{"compound": "Cd24 Ge1 Mg5 Se30", "space_group": "C2", "method": "HSEsol", "formation energy [eV per atom]": -0.81}
{"compound": "Sc2CI2", "space_group": "P-3m1", "method": "r2SCAN+D4", "formation energy [eV per atom]": -1.10}
{"compound": "F8 Ni1 Sn1", "space_group": "C2/m", "method": "r2SCAN+rVV10", "formation energy [eV per atom]": -2.10}
{"compound": "Cs4 Cu1 Li3 S2 Se2", "space_group": "P-4m2", "method": "rev-vdW-DF2", "formation energy [eV per atom]": -1.12}
{"compound": "NiAs-type MgPo", "method": "r2SCAN+rVV10", "formation energy [eV per atom]": -0.72}
{"compound": "Gd1 Nb1 O6 Ti1", "space_group": "P21/c", "method": "HSE06", "formation energy [eV per atom]": -3.23}
{"compound": "Ba1 Nb1 O3", "space_group": "P23", "method": "r²SCAN", "formation energy [eV per atom]": -2.92}
{"compound": "Ge7 Te32 Zn16", "space_group": "P-42m", "system": "nonmagnetic calculation", "method": "r2SCAN+rVV10", "formation energy [eV per atom]": -0.29}
{"compound": "Al1 Sc3 Si2 Te1 Zr1", "space_group": "Cmcm", "method": "r2SCAN+rVV10", "formation energy [eV per atom]": -0.91}
{"compound": "Bi2 Ga6 Ir8 K1", "space_group": "P4/mmm", "method": "r²SCAN", "formation energy [eV per atom]": -0.35}
{"compound": "Ac3 La1 O9", "space_group": "C2/m", "system": "nonmagnetic calculation", "method": "HSE06", "formation energy [eV per atom]": -2.63}
{"compound": "Fe1 Pd2", "space_group": "I4/mmm", "method": "r²SCAN", "formation energy [eV per atom]": -0.16}
{"compound": "Al2 La1 O6 Y1", "space_group": "Pmn21", "method": "HSE06", "formation energy [eV per atom]": -3.43}
{"compound": "CuAlTe2", "space_group": "Pca21", "method": "r2SCAN+rVV10", "formation energy [eV per atom]": -0.32}
{"compound": "Al2 In1 N3", "space_group": "Cmc21", "method": "r2SCAN+rVV10", "formation energy [eV per atom]": -1.16}
{"compound": "Cs2 Te1", "space_group": "Pnma", "measured": "formation enthalpy = -363 kJ/mol (at 298.15 K, by solution calorimetry)", "method": "HSE06+D3", "formation energy [eV per atom]": -1.21}